DFT results

compound, space group, case, method, remark, result, lab value
HfRhGe, P-62m, +1% uniaxial strain along [0001], r2SCAN meta-GGA, -, a-axis lattice constant 6.545 Å; cell parameter along the c axis 3.953 Å; crystallographic density Dx 12.03 g/cm^3; nearest-neighbor distance averaged over all atoms 2.603 Å; min. Hf–1NN distance 2.775 Å; first-shell Hf bond distance (max.) 3.374 Å, "unstrained HfRhGe (P-62m): a = 6.591, c = 3.882 Å (X-ray powder diffraction)"
ordered In0.5Ga0.5As0.5Sb0.5, R3m, -, DFT (PBEsol), -, a-axis lattice constant 4.313 Å; cell parameter along the c axis 21.12 Å; crystallographic density Dx 5.581 g/cm^3; nearest-neighbor distance averaged over all atoms 2.547 Å, -
AuCuIn2O4, C2/m, uniaxial [100] strain of -2.4%, DFT (PBEsol), -, theoretical E_gap 0.30 eV, -
ScTaNb2Mn2, Imm2, at 5 GPa, PET-OMAD-S (machine-learned potential), -, volume 15.4 Å^3/atom, -
MnVP2, P-3m1, cell parameters taken from MnVAs2, DFT (PBEsol), -, DOS near EF (about ±0.2 eV) 0.796 states/eV per atom; Fermi-surface average of vF 2.763 10⁵ m/s; spin polarization near the Fermi level -15.34 %; max. atomic spin moment ms 2.629 Bohr magnetons, -
ordered Hf0.5Zr0.5Se2, -, "freestanding sheet, in-plane strain: +3%, biaxial", rSCAN, -, theoretical Eg^dir 1.077 eV, -
RuIrNiSi6, Imm2, -, MACE-MPA-0 (machine-learned potential), -, bulk modulus B 168 GPa, -
rock-salt PbTe, -, -, DFT (PBEsol), -, bulk modulus B 45 GPa, bulk modulus = 39.8 GPa
4H-GaN, P63mc, starting from the P63mc structure, HSE06@PBE, -, theoretical E_gap 2.35 eV, "GaN (phase not stated): band gap = 3.4 eV (direct, approximate)"
Ti6VSiC4, P-6m2, -, DFT (PBEsol), -, theoretical E_gap 0.00 eV, -
Co4Cu3Al7, P3m1, -, SevenNet-l3i5 (machine-learned potential), -, volume 13.3 Å^3/atom, -
Y2AsPSe8, I-4m2, -, SevenNet-l3i5 (machine-learned potential), -, bulk modulus B 35 GPa, -
NaZnHBr2, Pmmm, -, DFT (PBEsol), -, a-axis lattice constant 3.512 Å; b 3.737 Å; cell parameter along the c axis 7.394 Å; crystallographic density Dx 4.263 g/cm^3; nearest-neighbor distance averaged over all atoms 2.401 Å; min. Na–1NN distance 3.111 Å, -
BiTe2, C2/m, -, TPSS, -, theoretical E_gap 0.37 eV, -
ordered InP0.25As0.75, Pmm2, +3.6% equibiaxial strain in (001), DFT-LDA, without LO-TO splitting, highest-frequency Γ mode without LO–TO splitting 301 cm⁻¹, -
Sr2NbRuO6, P4/mcc, -, DFT-LDA, -, heat of formation -2.94 eV/atom, -
Cs2PbSnCl6, P4/mmm, -, MACE-MPA-0 (machine-learned potential), -, shear modulus (VRH average) 10.62 GPa; modulus of elasticity (Hill average) 27.53 GPa; c11 48.68 GPa; c12 9.17 GPa; c13 9.69 GPa; c33 47.69 GPa, -
Nb6CrAs4, C2/m, -, DFT (PBE), -, heat of formation -0.44 eV/atom, -
CoAgAlAs, Pm, -1.5% equibiaxial strain in (001), DFT (PBE), -, DOS near EF (about ±0.2 eV) 0.557 states/eV per atom; E_strain 2.813 meV/atom; avg. in-plane stress (+ = tension) -2.048 GPa, -
CsCl-type MgPd, Pm-3m, -, DFT (PBEsol), without LO-TO splitting, highest-frequency Γ mode without LO–TO splitting 248 cm⁻¹, -
Ti3Si3N8, Pm, -, DFT (PBE), -, mean bond length between the Ti site and its 4 nearest neighbours 1.908 Å, -
rutile-type NiF2, -, -1.6% equibiaxial strain in (001), DFT (PBE), -, electron effective mass m* 2.13 m_e, -
NbO2, I41/a, +1.5% equibiaxial strain in (001), DFT (PBEsol), -, ε⊥ (normal to the (001) plane) -1.278 %, -
SnGe4Si, P21, -, r2SCAN meta-GGA, doubtful: the gap is so narrow that the bands may be inverted, electron effective mass m* 0.12 m_e, -